First-principles data

crystal & space group & system & functional & remark & volume [Å³ per atom] & measured \\
\hline
Ag$_{2}$Al$_{2}$SSe$_{2}$Te & C2, no. 5 & +0.5% biaxial strain in the (001) plane & r2SCAN meta-GGA & - & 25 & - \\
SiGeC2 & P-4m2 & - & PET-OMAD-S+D3(BJ) (machine-learned potential) & - & 11 & - \\
BiSbV2O8 & P2 & - & r²SCANh & - & 16 & - \\
N$_{4}$NbTaTi$_{2}$ & I4/mmm, no. 139 & - & HSE06 hybrid DFT & - & 10 & - \\
AuBiO$_{2}$ & P2$_{1}$/m, no. 11 & - & HSE06 hybrid DFT & - & 18 & - \\
CIn4Cl6O & R3m & - & r²SCAN+D3(BJ)-ATM & - & 30 & - \\
In$_{2}$SY$_{2}$ & R$\bar{3}$m, no. 166 & +2% biaxial strain in the (0001) plane & HSE06 hybrid DFT & - & 27 & - \\
zirconium monogermanide & Cmcm, no. 63 & -3% biaxial strain in the (001) plane & r2SCAN meta-GGA & - & 18 & - \\
MgSc$_{2}$Ti & P4/mmm, no. 123 & - & r2SCAN meta-GGA & - & 22 & - \\
Cd$_{6}$S$_{5}$Se & P31m, no. 157 & - & HSE06 hybrid DFT & - & 26 & - \\
Se$_{4}$Sn$_{3}$Sr & Cmmm, no. 65 & - & DFT (PBEsol) & - & 27 & - \\
As$_{2}$BiSc$_{6}$Se$_{3}$ & C2/m, no. 12 & - & AM05 & - & 21 & - \\
diamond (carbon) & - & -1% uniaxial strain along [110] & DFT (PBEsol) & - & 6 & unstrained C (Fd-3m): volume 5.67 Å³/atom (293 K, diffraction) \\
fluorite-type tin dioxide & - & - & HSE06 hybrid DFT & - & 11 & SnO2 (P42/mnm): volume 11.91 Å³/atom (diffraction) \\
AlB$_{2}$N$_{3}$ & Imm2, no. 44 & at 2 GPa & PET-OMAD-S (machine-learned potential) & - & 7 & - \\
defect stannite zinc indium selenide & - & - & MACE-MPA-0 (machine-learned potential) & - & 29 & ZnIn2Se4 (I-4): volume 26.60 Å³/atom (diffraction) \\
AlCu$_{3}$Ni$_{2}$O$_{6}$ & C2/m, no. 12 & - & DFT (PBEsol) & doubtful: it relaxed to a cell whose proportions differ from the given one's by over 8% & 10 & - \\
Nb$_{4}$W & I4/m, no. 87 & - & r2SCAN meta-GGA & - & 18 & - \\
Ag$_{2}$GeHgS$_{4}$ & I$\bar{4}$2m, no. 121 & -3% biaxial strain in the (001) plane & DFT-LDA & - & 21 & - \\
CdPb$_{4}$Te$_{5}$ & I4/mmm, no. 139 & - & r2SCAN meta-GGA & - & 34 & - \\
Ga$_{2}$Ru & Fddd, no. 70 & at 3 GPa & DFT (PBEsol) & - & 14 & - \\
ordered Ga$_{0.5}$Al$_{0.5}$N & I$\bar{4}$2d, no. 122 & +2.4% biaxial strain in the (100) plane & r2SCAN meta-GGA & - & 11 & - \\
BMgRh$_{3}$ & Pm$\bar{3}$m, no. 221 & - & r2SCAN meta-GGA & - & 13 & - \\
CdHg3ZnSe5 & Imm2 & at 2 GPa & PET-MAD-S 1.6 (machine-learned potential) & - & 27 & - \\